Calculated properties

Formula, Space group, Case, Functional, Remark, Highest-frequency Γ mode without LO–TO splitting [cm^-1], measured
trigonal Li₃ScBi₂, "P3̄m1, no. 164", -, PET-OMat-S (machine-learned potential), without LO-TO splitting, 368, -
LaTaO4, C2/m, -, r2SCAN, without LO-TO splitting, 813, "LaTaO4 (P21/c): highest zone-centre phonon 832 cm⁻¹ (polycrystal, 97.5% dense, infrared reflectivity fit)"
tetragonal LaTeBr, "P4/nmm, no. 129", in the LaTeCl lattice, PBEsol, without LO-TO splitting, 193, -
triclinic InBrCl₂, "P1, no. 1", -, rVV10, without LO-TO splitting, 258, -